DFT (r2SCAN) gives O5Pb3Ti (P2_1) a lattice thermal conductivity κa at room temperature from r2SCAN BTE calculations of 1.13 W/(m·K), a BTE-calculated b-direction phonon thermal conductivity κph at room temperature in r2SCAN of 0.88 W/(m·K), a lattice thermal conductivity κL in the c direction at room temperature from the phonon BTE with the r2SCAN functional of 1.19 W/(m·K), a phonon MFP at 50% of cumulative κL at room temperature from the Boltzmann transport equation with r2SCAN of 17.9 nm, an isotropic average of the lattice thermal conductivity tensor at room temperature without isotopic disorder (phonon Boltzmann equation, r2SCAN meta-GGA) of 1.07 W/(m·K) and a four-phonon scattering fraction for heat-carrying modes at room temperature from the Boltzmann transport equation with r2SCAN of 15.2 %.
r2SCAN+DMFT at 600 K with a fixed double counting, paramagnetic, with an assumed rate for phonons gives MnPt7 (Fm-3m) (remark: with mostly assumed scattering) a ρ_DMFT(600 K) of 15 micro-ohm cm.
r2SCAN, with independent particles gives Co2SiTi (Fm-3m) a film extinction coefficient at 365 nm of 3.84 and a n_film(365 nm) of 3.94.
DFT (r2SCAN) predicts that AsGd2O5 (P4/n) has a compression modulus of 151 GPa.
DFT (r2SCAN) predicts that MgN4Ta2 (Cmcm) has a volume per atom of 11.1 Å^3/atom.
r2SCANh predicts that ilmenite AgO3Sb (R-3) has a volume per atom of 13.7 Å^3/atom. Experimentally, AgO3Sb (Fd-3m) has a volume of 13.44 Å³/atom (298 K, diffraction).
DFT (r2SCAN) gives Ga3LaZn (I4mm) a calculated density of 6.92 g/cm^3, an energy above the convex hull of competing phases of -8 meV atom⁻¹, a cohesion energy of 3.37 eV/atom and a density of states at the Fermi level of 0.25 per eV per atom.
r2SCAN with the gap of ABINIT's r2SCAN, with independent particles gives InMoO4 (Cmmm) (gap: own) an absorber thickness for OD = 3 at λ = 193 nm of 96 nm, a n_film(193 nm) of 2.01 and a film extinction coefficient at 193 nm of 1.10.
vdW-DF3-opt2 gives BCaRu (P4/nmm) a calculated density of 4.05 g/cm^3, an energy above the convex hull of competing phases of -4 meV atom⁻¹ and a density of states at the Fermi level of 0.58 per eV per atom.
DFT (r2SCAN) gives CaNi5Si2 (I4/mmm) (spin-orbit: if heavy) an electrical resistivity of a square nanowire 8 nm wide at room temperature (r2SCAN, with any SOC correction) of 23.1 micro-ohm cm.
DFT (r2SCAN) gives AgPtTh (Cmcm) an E_form of -0.82 eV/atom.
an independent-particle absorption spectrum with spin-orbit coupling (r2SCAN, with HSE06's shift) gives O6Sn3W (C2/c) (gap: HSE06, wavelength: 405, thickness: 500) a calculated absorption onset relative to the band gap with spin–orbit coupling of 0.09 eV, a real part of the complex refractive index at 405 nm including spin-orbit effects of 2.99 and a birefringence at 405 nm with SOC of 0.394.
DFT (r2SCAN) predicts that Ca3N5NaSi2 (C2/c) has a high-frequency dielectric constant ε∞ (r2SCAN) of 4.61.
DFT (r2SCAN) gives the (110) surface plane of B2 OsSi a work function of 5.10 eV.
DFT (r2SCAN) gives Ba9In3O2 (P-3m1) a calculated density of 5.13 g/cm^3, an energy above the convex hull of competing phases of 33 meV atom⁻¹, a cohesion energy of 3.30 eV/atom and a density of states at the Fermi level of 0.95 per eV per atom.
Boltzmann equation in r2SCAN gives KScTe2 (R-3m) a coherence fraction κC/(κP + κC) at room temperature from r2SCAN BTE calculations of 3.04 %, a κL,max/κL,min at room temperature (r2SCAN, BTE) of 1.58, a r2SCAN BTE phonon thermal conductivity κph in the direction of poorest heat conduction at room temperature of 2.44 W/(m·K), a mean phonon Γ/ω at room temperature (r2SCAN BTE) of 2.10 % and a mean phonon thermal conductivity at room temperature calculated with the r2SCAN functional of 3.38 W/(m·K).
DFT (r2SCAN) predicts that Ag2Au4Sr (I4/mmm) has a calculated band-gap energy of 0.00 eV.
DFT-PBEsol gives GeHfO4 (I4_1/a) a calculated density of 8.48 g/cm^3 and an energy above the convex hull of competing phases of -11 meV atom⁻¹.
r2SCAN, with HSE06's ε∞ predicts that Gd2Zr2O7 (Fd-3m) has a top of the phonon spectrum at Γ with the LO–TO correction applied of 769 cm⁻¹ and a greatest of the three principal refractive indices of 2.05.
perturbation theory (r2SCAN) predicts that CuGeSe7Y3 (P6_3) has an ε_inf specified in the AMSET settings of 8.5.
DD-r2SCANH with spin-orbit coupling predicts that Cu2S3SeSiZn (Cm) has a calculated band-gap energy of 2.47 eV.
DFT (r2SCAN) gives LuCu4In (P63mc) an E_form of -0.29 eV/atom.
DFT (r2SCAN) predicts that Er5Pt2Tl4 (Pbam) (remark: 4f levels left out) has a calculated band-gap energy of 0.00 eV.
DFT (r2SCAN) gives Pr3Rh7Pd2 (R-3m) an E_form of -0.56 eV/atom.